Simulation summary

Q: What does DFT (PBEsol) give for GaAlNAs in R3m?
A: The volume per atom is 16.5 A^3/atom.

Q: What does DFT (PBE) give for CsCl in Pm-3m?
A: The volume per atom is 37.2 A^3/atom.
In the lab, it shows a volume of 35.04 Å³/atom (diffraction).

Q: What does EAM (force field) give for hcp magnesium metal?
A: The volume per atom is 22.8 A^3/atom.
Measurements on Mg (P63/mmc) find a volume of 23.79 Å³/atom (diffraction).

Q: What does PBE+D3(BJ) give for Fe2AsI in P4mm?
A: The volume per atom is 19.5 A^3/atom.

Task: estimate the MACE-MPA-0 (machine-learned potential) result for RuRhCoAl₃ in Amm2.
Answer: volume per atom 13.0 A^3/atom

Q: What does MACE-MPA-0 (machine-learned potential) give for AlIn₃N₄ in Pm-3m?
A: The volume per atom is 12.0 A^3/atom.

Task: estimate the MACE-MPA-0 (machine-learned potential) result for K2Zn2O3 in P21/c.
Answer: volume per atom 15.7 A^3/atom

Q: What does DFT (PBEsol) give for Sn₃Si₇C₂ in Cm?
A: The volume per atom is 18.0 A^3/atom.

Task: estimate the MACE-MPA-0+D3(BJ) (machine-learned potential) result for HfPI in P3m1.
Answer: volume per atom 28.1 A^3/atom

Q: What does DFT (PBEsol) give for aluminum arsenide?
A: The volume per atom is 22.9 A^3/atom.
As measured, it has a volume of 22.67 Å³/atom (diffraction).

Q: What does DFT (PBEsol) give for HfZr2N3 in Immm?
A: The volume per atom is 11.6 A^3/atom.

Q: What does PET-OMat-S (machine-learned potential) give for Sc₂AlN₃ in Immm?
A: The volume per atom is 10.6 A^3/atom.

Task: estimate the PET-OMat-S+D3(BJ) (machine-learned potential) result for MgCd3Hg2Zn2Te8 in C2.
Answer: volume per atom 32.8 A^3/atom

Task: estimate the MACE-MPA-0 (machine-learned potential) result for In2TeSe in Pmn21.
Answer: volume per atom 31.8 A^3/atom

Task: estimate the DFT (PBE) result for Sn₂S₃Te in R-3m.
Answer: volume per atom 27.0 A^3/atom

Q: What does DFT (PBEsol) give for Hg4SeS3 in Pmm2?
A: The volume per atom is 26.4 A^3/atom.

Task: estimate the DFT (PBEsol) result for HfZr3O8 in P1.
Answer: volume per atom 11.1 A^3/atom

Q: What does r2SCAN meta-GGA give for PbZnS₂ in R3m?
A: The volume per atom is 24.1 A^3/atom.

Task: estimate the PET-MAD-S 1.6 (machine-learned potential) result for ThGeTe in I4/mmm.
Answer: volume per atom 27.3 A^3/atom

Task: estimate the rigid-ion Morse (force field) result for Sn₂SiGeO₈ in Pmmm.
Answer: volume per atom 10.4 A^3/atom

Q: What does PBE+D3(BJ) give for α-SnO in P4/nmm?
A: The volume per atom is 17.5 A^3/atom.
In experiments on SnO (P4/nmm), the volume is 18.13 Å³/atom (296 K, diffraction).

Q: What does PET-MAD-S 1.6+D3(BJ) (machine-learned potential) give for W3MoS8 in Cm?
A: The volume per atom is 17.8 A^3/atom.

Q: What does DFT (PBE) give for Zn₄SnGe₃O₁₂ in Cm?
A: The volume per atom is 14.9 A^3/atom.

Task: estimate the GFN1-xTB (tight binding) result for Al₂PAs in Pm.
Answer: volume per atom 21.5 A^3/atom